Computed values

rock-salt thallium(I) bromide(110) surface, 4.6 Å thin film by PW91 => valence band maximum below the vacuum level 5.73 eV
indium nitride (InN), film, in (10-10) orientation,, ca. 12 Å thick, outermost indium exchanged for boron by LDA => valence band maximum below the vacuum level 5.77 eV
HfPtSi2 (Pmn21, No. 31), germanium dopant on a silicon site (next to 3 Hf, 4 Pt and 3 Si), 1/16 substitution by rev-vdW-DF2 => average DOS within approximately ±0.4 eV of the Fermi level 0.346 states/eV per atom
Sc2GaAlO6 (Cm), neutral Sc vacancy (6-fold site), 30-atom cell, from the pure elements by SevenNet-l3i5 (machine-learned potential) => energy of formation 10.92 eV
beta-nickel(II) sulfide by PBEsol => a 9.409 Å, c-axis length 3.093 Å, ρ_calc 5.720 g/cc, ⟨d_NN⟩ 2.211 Å, smallest interatomic separation 2.211 Å [experimental value: a = 9.611, c = 3.151 Å (millerite), density 5.5 g/cm³ (rhombohedral)]
ZrGeTe4 (Cmc21), (110) surface, 11.5 Å film by HSE06@PBE => calculated VBM–CBM gap 0.91 eV [experimental value: ZrGeTe4 (Cmc21): optical gap 0.5 eV (roughly, an indirect gap, at room temperature, from a Tauc plot, on bulk flakes)]
AuPt3 (C2/c, No. 15) by PBE => average DOS within approximately ±0.2 eV of the Fermi level 1.229 states/eV per atom
Bi2InSbTe6 (Cm, No. 8), freestanding sheet, 1L by LDA => calculated VBM–CBM gap 0.47 eV
white tin (tin), (001)-oriented surface, 11.1 Å thin film by LDA (remark: doubtful: it includes the strain energy of another functional's geometry) => surface energy 0.58 J/m2 [experimental value: Sn (I41/amd): mean surface energy 0.68 J/m² (polycrystal)]
TaNbO5 (C2/m), neutral Nb vacancy, 28-atom cell by LAK => calculated energy gap between occupied and unoccupied states 1.757 eV
As2Pd2Sr (I4/mmm, No. 139), neutral palladium vacancy, relative to the pure elements, supercell of 25 atoms by PBE => energy of formation 0.76 eV
lithium metaplumbate (Li2PbO3) (C2/c, No. 15) by PBE => ρ_calc 6.694 g/cc, ⟨d_NN⟩ 2.167 Å, a 5.497 Å, b-axis length 9.379 Å, c-axis length 5.552 Å, β angle of the conventional unit cell 111.1 deg [experimental value: a = 5.45, b = 9.26, c = 5.48 Å (on the paper's own axes)]
Cd2MgO3 (Cm, No. 8) by PBEsol => ρ_calc 5.599 g/cc, ⟨d_NN⟩ 2.065 Å, a 12.73 Å, b-axis length 3.469 Å, c-axis length 8.219 Å, β angle of the conventional unit cell 103.8 deg
InLuPd (P-62m, No. 189) by r2SCAN => a 7.627 Å, c-axis length 3.713 Å [experimental value: a = 7.62, c = 3.692 Å (room-temperature powder XRD)]
H4MnNa (Cmmm, No. 65) by PBEsol => average DOS within approximately ±0.2 eV of the Fermi level 0.201 states/eV per atom, spin polarization ratio near the Fermi energy -68.35 %, largest atomic spin magnetic moment 2.732 μ_B
Bi2ClLuO4 (P4/mmm, No. 123) by HSE06 => calculated max. energy gap near E_F 2.471 eV, calculated energy gap between occupied and unoccupied states 2.471 eV